First-principles data

compound	space group	case	functional	remark	result	observed
In3 Sb1 Te3	No. 8	-	r²SCAN+rVV10	-	mass density 5.60 g/cm^3; E_hull (compound itself excluded from the hull) 29 meV atom⁻¹; E_coh 2.95 eV/atom	-
intermetallic LaPdBi	No. 216	temperature: 300, mass of: Pd, mass: 27.0	Boltzmann equation in r²SCAN, with Pd's mass set to 27	-	Tr(κ_ph)/3 at room temperature from the phonon Boltzmann equation at the r2SCAN level, with one atomic species assigned a different mass 4.67 W m-1 K-1; lattice thermal conductivity along the most conductive direction at room temperature (BTE, r2SCAN, atomic mass of one element changed) 4.67 W m-1 K-1; lattice thermal conductivity along the least conductive direction at room temperature (BTE, r2SCAN, one element's atomic mass modified) 4.67 W m-1 K-1; ratio of maximum to minimum directional lattice thermal conductivity at room temperature from the Boltzmann transport equation with r2SCAN and an altered atomic mass for one element 1.00; isotopically pure average lattice thermal conductivity at room temperature (r2SCAN, BTE, one element's mass changed) 4.67 W m-1 K-1; mean phonon Γ/ω at room temperature (r2SCAN BTE, atomic mass of one species altered) 2.40 %	-
monoclinic SrBiO3	-	-	HSE06	-	highest zone-centre vibrational wavenumber from HSE06, excluding the LO shift 588 cm⁻¹; IR intensity of the strongest mode (HSE06) 462 km/mol per formula unit; ΣI_IR/V (all modes, HSE06) 67.46 km/mol per Å³; relative contribution of the most intense peak to the total infrared intensity at the HSE06 level 9 %	-
iron cobalt gallium germanide (Fe4Co8Ga3Ge)	No. 221	double counting: fixed, bands: r2scan, kelvin: 600	r²SCAN+DMFT at 600 K with a fixed double counting, paramagnetic, with an assumed rate for phonons	-	ρ_DMFT(600 K) 194 μΩ·cm; DMFT thermopower in the paramagnetic state at 600 K -25 μV K⁻¹	-
alpha-CsSb	-	-	strained cells' stresses (r²SCAN)	-	longitudinal elastic modulus (AMSET input) 18 GPa	-
intermetallic Ba3Sn2	No. 96	(102) slab	r²SCAN+rVV10	-	VBM depth below vacuum 2.2 eV	-
Co1 O9 Se3 Sr2	No. 2	-	r²SCAN+U	-	maximum local magnetic moment 2.60 μ_B; saturation magnetization 0.00 T; E(lowest non-FM order) − E(FM) -1 meV per magnetic atom	-
intermetallic La3Ni2Ga3	No. 12	-	r2SCAN	-	mass density 6.92 g/cm^3; E_hull (compound itself excluded from the hull) 45 meV atom⁻¹; E_coh 4.29 eV/atom; N(E_F) 0.69 per eV per atom	-
Cd1 Cu2 S3 Si1 Te1	No. 8	-	r²SCAN with the gap of HSE06, with independent particles	-	n_max at 1310 nm 2.77	-
Ge2Te3	C2	-	r2SCAN	-	enthalpy of formation -0.1 eV/atom	-
As1 La1 Te1	No. 62	(102) slab	r²SCAN+rVV10	may be polar	surface energy per unit area 0.9 J m-2	-
sodium zinc platinum oxide (Na2ZnPtO4)	No. 10	-	G0W0 from r²SCAN (with r²SCAN's spin-orbit coupling added)	-	calculated lowest direct G₀W₀ quasiparticle gap including SOC 3.55 eV; calculated difference between the direct and fundamental band gaps (G0W0+SOC) 0.38 eV	-
intermetallic TmMg16Al12	No. 217	-	r2SCAN	-	electrical resistivity of a square nanowire 8 nm wide at room temperature (r2SCAN, with any SOC correction) 49.3 μΩ·cm; τ_Drude (300 K, r2SCAN, SOC-corrected where applicable) 13.1 fs; phonon contribution to the resistivity at 77 K from Ziman's formula with the r2SCAN functional and any spin-orbit coupling (SOC) correction 3.10 μΩ·cm; unscreened plasma frequency (r2SCAN, spin-orbit corrected where applicable) 3.95 eV; r2SCAN phonon-limited temperature coefficient of resistivity α at room temperature with any correction for spin-orbit coupling 0.379 % per K; ρ_max/ρ_min over directions (r2SCAN, SOC-corrected where applicable) 1.00	-
calcium iron vanadium oxide (Ca6Fe7V3O24)	No. 220	-	r²SCAN+U	-	net magnetic moment μ 0.1 μB per atom	Ca3Fe2(Fe1.5V1.5)O12 (alloy, garnet, Ia-3d): saturation moment per atom = 0.115 μB (ceramic, extrapolated to 0 K)
intermetallic SrHg2In2	No. 139	-	r²SCAN+rVV10	-	atomic volume 27 Å³ per atom	-
titanium aluminum germanide (TiAlGe)	No. 63	(111) slab	r2SCAN	-	workfunction 4.2 eV	-
magnesium zinc oxide (MgZn3O4)	No. 221	-	HSE06	-	calculated min. direct gap 4.35 eV	Mg0.25Zn0.75O (alloy, wurtzite, P63mc): band gap = 3.8 eV (film, 300 K, optical absorption)
sodium tin arsenide (NaSn2As2)	No. 166	(01-15) slab	r²SCAN+rVV10	-	surface energy per unit area 0.6 J m-2	-
carlfriesite (CaTe3O8)	-	-	r2SCAN	-	B_0 65 GPa	-
Ba10 O3 Sb4	No. 139	(103) slab	r2SCAN	-	workfunction 2.2 eV	-
Y2Ti2O7	P21/c	-	r2SCAN	-	enthalpy of formation -3.6 eV/atom	Y2Ti2O7 (Fd-3m): formation enthalpy = -3874 kJ/mol (298 K)
silver chromium telluride (AgCr2Te4)	No. 227	-	r2SCAN	-	atomic volume 27 Å³ per atom	volume = 26.25 Å³/atom (diffraction)
intermetallic NiPd6Ga2	No. 69	-	r2SCAN	-	mass density 10.86 g/cm^3; E_hull (compound itself excluded from the hull) 26 meV atom⁻¹; E_coh 4.31 eV/atom; N(E_F) 0.40 per eV per atom	-
manganese tantalum oxide (Mn4Ta2O9)	No. 165	-	r²SCAN+U	-	mass density 6.84 g/cm^3; E_hull (compound itself excluded from the hull) -15 meV atom⁻¹	density = 6.81 g/cm³ (hexagonal, Mn4Nb2O9 type, X-ray density)
copper beryllium gallium selenide (CuBeGaSe3)	No. 8	(20-1) slab	r2SCAN	-	surface energy per unit area 0.6 J m-2	-
copper magnesium indium sulfide (Cu2MgIn2S5)	No. 20	(401) slab	r2SCAN	-	surface energy per unit area 0.6 J m-2	-
Ag2 Cd1 S4 Si1	No. 33	-	G0W0 from r²SCAN, with spin-orbit coupling where it matters, at 300 K	-	conduction-band density of states mass from G₀W₀ 0.22 m0	-
intermetallic Rb3AuSn4	No. 59	(120) slab	r²SCAN+rVV10	-	surface energy per unit area 0.3 J m-2	-
lead molybdenum sulfide (PbMo6S8)	No. 148	-	r2SCAN	-	rms Fermi velocity 1.46 10⁵ m/s; ω_p,a 1.15 eV; ħω_p,b 1.15 eV; plasma energy along the c direction 1.49 eV	-
B2 PdAl	Pm-3m	-	r²SCAN, from the Fermi surface	-	average Drude plasma frequency 8.32 eV	-
yttrium mercury carbide (Y3HgC)	No. 74	-	r2SCAN	-	enthalpy of formation -0.6 eV/atom	-
intermetallic LaY2Pd	No. 62	-	r2SCAN	-	atomic volume 30 Å³ per atom	-